How well do first-principles methods describe K3Al2As3 (P21/m)?

Volume
- experiment: 27.73 Å³/atom (293 K, diffraction)
- calculated, r²SCAN: 27.92 Å³/atom
- calculated, r2SCAN+rVV10: 27.19 Å³/atom